With r2SCAN, we obtain for Na replacing Li (Na_Li) in monoclinic LiInW2O8 (lithium indium double tungstate) (space group C2/c, #15) (1 out of 4) a lattice parameter a of 9.677 Å, a length of lattice vector b of 11.71 Å, a length of lattice vector c of 4.971 Å, an avg. dopant–NN distance (4 neighbors) of 2.229 Å and a relative variation of the volume per atom of 1.734 %.

Calculations on a (11-20) slab of rhombohedral Sc6BiO12 (scandium bismuth oxide) (space group R-3, #148) (film 9.4 angstroms in thickness) with r2SCAN+D3(BJ)-ATM yield a work function Φ of 5.79 eV.

Calculations on cubic Zr3HfCN3 (space group Pm-3m, #221) with r2SCAN+rVV10 yield a density of states within about 0.4 eV of the Fermi energy of 0.295 states/eV per atom.

Calculations on the (110) tetragonal intermetallic SrCaAg surface (space group I4mm, #107) (film 10.7 angstroms in thickness) with r2SCAN yield a density of states within about 0.2 eV of the Fermi energy of 0.879 states/eV per atom.

With HSE06, we obtain for a (001) slab of tetragonal ZnAs2 (zinc diarsenide) (space group P4_32_12, #96) (film 4.8 angstroms in thickness) a mean nearest-neighbour distance of 2.416 Å, a separation of the film's two opposite outermost atomic planes of 3.088 Å and a smallest interatomic separation of 2.405 Å.

With HSE06, we obtain for the (101) tetragonal intermetallic Ti2RuNi2Al5 surface (space group P4/mmm, #123) (film 5.7 angstroms in thickness) a density of states within about 0.2 eV of the Fermi energy of 0.412 states/eV per atom.

Calculations on the (100) surface of BaSr2Zn4 (space group Immm) (11.0 Å film) with r2SCAN+SOC (remark: doubtful: it includes the strain energy of another functional's geometry) yield a surface energy per unit area of 0.60 J m⁻².

Calculations on Gd replacing Bi (Gd_Bi) (6-fold site) in triclinic bismuth orthoniobate (1 out of 4) with PBEsol+SOC yield a calculated largest Eg near the Fermi energy of 2.434 eV and a calculated HOMO-LUMO gap of 2.434 eV. When undoped BiNbO4 (P-1) is measured, the band gap is 3.36 eV (powder, diffuse reflectance).

Calculations on a neutral Zr-on-Sn antisite in a sheet of ZrSn2Se6 (36-atom cell) with HSEsol yield a calculated largest Eg near the Fermi energy of 0.927 eV and a calculated HOMO-LUMO gap of 0.927 eV.

Calculations on a neutral Cl interstitial in Na2ScAgCl6 (space group R3) (30-atom cell) with LDA yield a M_tot per cell of 1 μ_B and a largest local magnetic moment (spin contribution) of 0.289 μ_B.

With rev-vdW-DF2, we obtain for a two-dimensional structure of monoclinic ordered PtS0.5SeTe0.5 (space group P2_1, #4) (2-layer) (remark: doubtful) an E_vac − E_CBM of 4.66 eV.

With SG4, we obtain for a (100) slab of monoclinic CoPdAs6 (cobalt palladium arsenide) (space group C2/m, #12) (film 8.4 angstroms in thickness) a work function Φ of 4.53 eV.

With PBEsol, we obtain for Mo substituting for Fe in FeCo2AlC (space group P2/m) (1 in 6) a ΔE_sub of 1.06 eV.

Calculations on the (100) surface of La4GaSb (space group C2/c) (12.3 Å film) with rev-vdW-DF2 yield a work function Φ of 2.97 eV.

Calculations on Ti replacing Mn (Ti_Mn) (next to 4 Mn and 4 Sn) in cubic intermetallic Mn2CoSn (space group F-43m, #216) (1 out of 16) with r2SCAN+rVV10 (remark: doubtful: the run may have ended in a false, metastable or unconverged electronic or spin state) yield a density of states within about 0.4 eV of the Fermi energy of 0.398 states/eV per atom, a spin polarization P close to the Fermi level of 1.22 %, a M_tot per cell of 69 μ_B and a largest local magnetic moment (spin contribution) of 3.924 μ_B.

With rVV10, we obtain for Mg substituting for Se (site 3 of 3) in HfSe3 (space group P21/m) (1 in 24) a density of states within about 0.4 eV of the Fermi energy of 0.233 states/eV per atom.

With r2SCAN, we obtain for a neutral Ge vacancy (V_Ge) in orthorhombic Ag2BaGeS4 (space group I222, #23) (calculated in a cell of 32 atoms) an average outward displacement of the defect's nearest neighbors of -0.024 Å and a maximum host-atom displacement Δr_max of 2.335 Å.

With SevenNet-l3i5 (machine-learned potential), we obtain for monoclinic ordered In0.125Ga0.875As0.125P0.875 (space group Pm, #6) (middle pair) (remark: doubtful: the cells may differ in a second way, such as a distortion that only some of them made, so their differences needn't come from the stated change) a defect pairing energy (negative when pairing is favourable) of 0.028 eV.

Calculations on W replacing In (W_In) in InAs (indium(III) arsenide) (1 out of 16) with SCAN+rVV10 (remark: doubtful: it includes the strain energy of another functional's geometry) yield a ΔE_sub of 3.51 eV.

Calculations on Sb replacing Cu (Sb_Cu) in cubic CuBC4N4 (copper(I) tetracyanoborate) (space group P-43m, #215) (1 out of 4) with r2SCAN yield an avg. dopant–NN distance (4 neighbors) of 2.358 Å and a relative variation of the volume per atom of 1.344 %.

With LDA, we obtain for Zr3O (space group P-31c) a calculated bandgap of 0.00 eV.

Calculations on tetragonal HfNi2Si2 (hafnium nickel silicide) (space group I4/mmm, #139) with PBEsol yield a density of states within about 0.4 eV of the Fermi energy of 0.557 states/eV per atom.

Calculations on the (110) cubic intermetallic ScPdNiGa surface (space group F-43m, #216) (film 10.9 angstroms in thickness) with r2SCAN yield a density of states within about 0.2 eV of the Fermi energy of 0.602 states/eV per atom.

With PBEsol, we obtain for a (110) surface slab of intermetallic PdNi2Zn3 (t ≈ 8 Å, outermost Ni atoms replaced with Mn) a work function Φ of 4.72 eV.